First-principles data

| Formula | Symmetry | System | Method | Remark | Result | experiment |
|---|---|---|---|---|---|---|
| BaCaO6Sn2 | P4/mmm | - | DFT (r2SCAN) | - | modulus of rigidity (Hill average) 94.98 GPa; Young's modulus E in the Hill approximation 238.9 GPa; second-order elastic constant C11 307.5 GPa; second-order elastic constant C12 98.26 GPa; second-order elastic constant C13 88.78 GPa | - |
| Cd2Ga3InO8 | R-3m | - | MACE-MPA-0 (machine-learned potential) | - | modulus of rigidity (Hill average) 48.30 GPa; Young's modulus E in the Hill approximation 129.8 GPa; second-order elastic constant C11 213.3 GPa; second-order elastic constant C12 98.88 GPa; second-order elastic constant C13 91.15 GPa; second-order elastic constant C33 262.3 GPa | - |
| CdSc | Pm-3m | using the ScAg cell parameters | PET-OMat-S (machine-learned potential) | - | modulus of rigidity (Hill average) 40.30 GPa; Young's modulus E in the Hill approximation 106.0 GPa; second-order elastic constant C11 118.8 GPa; second-order elastic constant C12 83.92 GPa; second-order elastic constant C44 69.90 GPa; Poisson's ratio (Hill) 0.315 | - |
| Se3Cl2 | P21/c | - | SevenNet-l3i5+D3(BJ) (machine-learned potential) | - | modulus of rigidity (Hill average) 6.28 GPa; Young's modulus E in the Hill approximation 16.42 GPa; Poisson's ratio (Hill) 0.308 | - |
| Co | Fm-3m | - | SevenNet-0 (machine-learned potential) | - | modulus of rigidity (Hill average) 56.42 GPa; Young's modulus E in the Hill approximation 146.7 GPa; second-order elastic constant C11 168.6 GPa; second-order elastic constant C12 99.52 GPa; second-order elastic constant C44 78.39 GPa | Young's modulus = 199.7 GPa (β (fcc), 298 K), C11 = 225 GPa (298 K), C12 = 160 GPa (298 K), C44 = 92 GPa (298 K); Co (P63/mmc): shear modulus = 75 GPa |
| AgCoNbRh | Pmmm | - | MACE-MPA-0 (machine-learned potential) | - | modulus of rigidity (Hill average) 80.14 GPa; Young's modulus E in the Hill approximation 210.8 GPa; Poisson's ratio (Hill) 0.315; longitudinal sound velocity vl (polycrystalline) 5.403 km/s; polycrystalline transverse sound velocity 2.806 km/s; Debye temperature from elastic constants 380.9 K | - |
| Al2InN3 | P3m1 | using the GaAl2N3 cell parameters | DFT-PBEsol | - | modulus of rigidity (Hill average) 73.22 GPa; Young's modulus E in the Hill approximation 201.4 GPa; second-order elastic constant C11 392.9 GPa; second-order elastic constant C12 204.3 GPa; second-order elastic constant C13 184.4 GPa | - |
| AlO8Sc3Zn2 | R-3m | - | SevenNet-0 (machine-learned potential) | - | modulus of rigidity (Hill average) 68.14 GPa; Young's modulus E in the Hill approximation 177.7 GPa; second-order elastic constant C11 248.2 GPa; second-order elastic constant C12 109.8 GPa; second-order elastic constant C13 95.54 GPa; second-order elastic constant C33 261.0 GPa | - |
| AuInSe2 | P3m1 | - | PET-MAD-S 1.6 (machine-learned potential) | - | modulus of rigidity (Hill average) 10.41 GPa; Young's modulus E in the Hill approximation 28.94 GPa; second-order elastic constant C11 88.64 GPa; second-order elastic constant C12 67.38 GPa; second-order elastic constant C13 14.82 GPa; second-order elastic constant C33 56.77 GPa | - |
| B2 LiMg | - | - | PET-MAD-S 1.6 (machine-learned potential) | - | modulus of rigidity (Hill average) 15.14 GPa; Young's modulus E in the Hill approximation 38.15 GPa; second-order elastic constant C11 34.65 GPa; second-order elastic constant C12 22.43 GPa; second-order elastic constant C44 27.32 GPa; Poisson's ratio (Hill) 0.260 | - |
| GeZrO4 | Pc | - | DFT-PBEsol | - | modulus of rigidity (Hill average) 86.82 GPa; Young's modulus E in the Hill approximation 228.4 GPa; Poisson's ratio (Hill) 0.315; longitudinal sound velocity vl (polycrystalline) 7.336 km/s; polycrystalline transverse sound velocity 3.809 km/s | - |
| CaHf2O6Pb | P4/mmm | - | MACE-MPA-0 (machine-learned potential) | - | modulus of rigidity (Hill average) 83.45 GPa; Young's modulus E in the Hill approximation 215.1 GPa; second-order elastic constant C11 332.8 GPa; second-order elastic constant C12 92.90 GPa; second-order elastic constant C13 87.70 GPa; second-order elastic constant C33 325.6 GPa | - |
| Cs2I6PbV | Fm-3m | - | DFT-PBEsol | - | modulus of rigidity (Hill average) 10.02 GPa; Young's modulus E in the Hill approximation 26.07 GPa; second-order elastic constant C11 47.53 GPa; second-order elastic constant C12 8.96 GPa; second-order elastic constant C44 6.26 GPa; highest spin moment of any atom 2.566 μ_B | - |
| HfTiN | Cmmm | - | MACE-MPA-0 (machine-learned potential) | - | modulus of rigidity (Hill average) 110.0 GPa; Young's modulus E in the Hill approximation 280.9 GPa | - |
| CoCuPdSn | P3m1 | - | PET-OMat-S (machine-learned potential) | - | modulus of rigidity (Hill average) 12.22 GPa; Young's modulus E in the Hill approximation 35.21 GPa; second-order elastic constant C11 113.7 GPa; second-order elastic constant C12 103.8 GPa; second-order elastic constant C13 75.89 GPa; second-order elastic constant C33 155.4 GPa | - |
| skutterudite IrP3 | Im-3 | - | DFT (r2SCAN) | - | modulus of rigidity (Hill average) 127.6 GPa; Young's modulus E in the Hill approximation 310.8 GPa; second-order elastic constant C11 358.0 GPa; second-order elastic constant C12 96.15 GPa; second-order elastic constant C44 125.4 GPa | - |
| ordered Cr3Ga0.5Al0.5 | Pm-3 | - | MACE-MPA-0 (machine-learned potential) | - | modulus of rigidity (Hill average) 113.6 GPa; Young's modulus E in the Hill approximation 282.0 GPa; second-order elastic constant C11 370.8 GPa; second-order elastic constant C12 87.36 GPa; second-order elastic constant C44 97.88 GPa; Poisson's ratio (Hill) 0.242 | - |
| In4TeSe2S | P3m1 | - | PBE+D3(BJ) | - | modulus of rigidity (Hill average) 14.08 GPa; Young's modulus E in the Hill approximation 35.88 GPa; second-order elastic constant C11 60.19 GPa; second-order elastic constant C12 19.46 GPa; second-order elastic constant C13 12.99 GPa | - |
| AuLi3 | Fm-3m | - | PET-MAD-S 1.6 (machine-learned potential) | - | modulus of rigidity (Hill average) 10.85 GPa; Young's modulus E in the Hill approximation 29.67 GPa; second-order elastic constant C11 40.61 GPa; second-order elastic constant C12 35.47 GPa; second-order elastic constant C44 25.16 GPa; Poisson's ratio (Hill) 0.367 | - |
| rhombohedral graphite (C) | - | input structure in space group C2/m | r²SCAN+rVV10 | - | modulus of rigidity (Hill average) 122.0 GPa; Young's modulus E in the Hill approximation 294.1 GPa; E − E(diamond structure) -67.25 meV/atom; Poisson's ratio (Hill) 0.205 | C (diamond, Fd-3m): shear modulus = 535.7 GPa, Young's modulus = 1000 GPa, Poisson's ratio = 0.07 (indenter) |
| Ba2O9SrZr3 | P-3m1 | - | rigid-ion Morse (force field) | - | modulus of rigidity (Hill average) 102.6 GPa; Young's modulus E in the Hill approximation 258.7 GPa; second-order elastic constant C11 310.6 GPa; second-order elastic constant C12 103.9 GPa; second-order elastic constant C13 127.6 GPa; second-order elastic constant C33 285.1 GPa | - |
| CrGeMnP | P3m1 | - | PET-OMat-S (machine-learned potential) | not the ground state | modulus of rigidity (Hill average) 81.04 GPa; Young's modulus E in the Hill approximation 196.4 GPa; second-order elastic constant C11 172.8 GPa; second-order elastic constant C12 71.09 GPa; second-order elastic constant C13 84.96 GPa; second-order elastic constant C33 199.3 GPa | - |
| NbO6Pb2Ti | P4/mmm | - | PET-OMat-S (machine-learned potential) | - | modulus of rigidity (Hill average) 74.81 GPa; Young's modulus E in the Hill approximation 196.1 GPa; second-order elastic constant C11 301.9 GPa; second-order elastic constant C12 109.5 GPa; second-order elastic constant C13 110.2 GPa; second-order elastic constant C33 291.5 GPa | - |
| cubic CaTiO3 | Pm-3m | - | rigid-ion Morse (force field) | - | modulus of rigidity (Hill average) 105.1 GPa; Young's modulus E in the Hill approximation 263.4 GPa; second-order elastic constant C11 290.4 GPa; second-order elastic constant C12 121.8 GPa; second-order elastic constant C44 121.7 GPa | CaTiO3 (Pnma): shear modulus = 106 GPa (ultrasonic interferometry) |